Calculated properties

## CuAgSb [F4̄3m, cubic]
LDA results
elastic constant C44: 29.63 GPa
Poisson's ratio (Hill average): 0.379
longitudinal speed of sound in a polycrystal: 3.999 km/s
transverse speed of sound in a polycrystal: 1.763 km/s
elastic Debye temperature: 223.3 K

## HgZn5Se2Te4 [P3m1]
LDA results
remark: doubtful: the gap is so narrow that the bands may be inverted
electron effective mass: 0.05 m_e

## GaNb₂PbSb₂ [P4̄m2, tetragonal], on the lattice of GeNb2GaSb2
LDA results
density of states within about 0.2 eV of the Fermi level: 0.352 states/eV per atom

## Mo₄TiNb₃ [P4/mmm, tetragonal]
MACE-MPA-0 (machine-learned potential) results
remark: without LO-TO splitting
highest zone-center phonon: 261 cm-1

## ZnWO4 [P2/c], +2.4% uniaxial strain along [001]
GGA-PBEsol results
volume: 11.0 Å³/atom
experiment: unstrained ZnWO4 (P2/c): volume = 11.07 Å³/atom (293 K, diffraction)

## TaWMo2C4 [P3m1]
SOGGA results
density of states within about 0.2 eV of the Fermi level: 0.335 states/eV per atom

## hawleyite (CdS), +4.5% shear strain between [001] and [110]
r²SCAN results
mean distance to the nearest neighbour: 2.541 Å
shortest distance from Cd to its first shell of neighbours: 2.541 Å
longest distance from Cd to its first shell of neighbours: 2.552 Å

## ZrLi₂KCsS₄ [P2, monoclinic]
r²SCAN results
density: 2.677 g/cm³
mean distance to the nearest neighbour: 2.671 Å
lattice constant a: 6.123 Å
lattice constant b: 6.079 Å
lattice constant c: 7.249 Å
β of the conventional cell: 111.3 °

## RhIr₆Ti [Fm3̄m, cubic]
GGA-PBEsol results
longitudinal speed of sound in a polycrystal: 5.735 km/s
transverse speed of sound in a polycrystal: 3.357 km/s
elastic Debye temperature: 459.9 K

## ordered Ge₀.₈₇₅Si₀.₁₂₅ [R3m, rhombohedral]
GFN1-xTB (tight binding) results
volume: 24.1 Å³/atom

## InZn₃ScO₆ [R3m, rhombohedral]
PBE0 results
calculated band gap: 3.73 eV

## PtHfLi₄O₆ [C2, monoclinic]
r2SCAN+D3(BJ)-ATM results
remark: doubtful
hole mass (harmonic mean over directions): 2.492 m_e

## NaSrBa₂ [P4mm, tetragonal]
GGA-PBEsol results
density of states within about 0.2 eV of the Fermi level: 1.351 states/eV per atom
mean Fermi velocity: 2.204 10⁵ m/s
shear modulus (Hill average): 4.98 GPa
Young's modulus (Hill average): 12.70 GPa
elastic constant C11: 15.26 GPa
elastic constant C12: 4.23 GPa

## LaMg₃ [Pm3̄m, cubic]
HSE results
density of states within about 0.2 eV of the Fermi level: 0.814 states/eV per atom
mean Fermi velocity: 5.053 10⁵ m/s

## TaRbOI₄ [C2, monoclinic]
HSE06+D3(BJ) results
formation energy: -1.58 eV/atom

## Ag₂Mg₂Ca [I4/mmm, tetragonal], +2% biaxial strain in the (100) plane
SCAN results
density of states within about 0.2 eV of the Fermi level: 0.461 states/eV per atom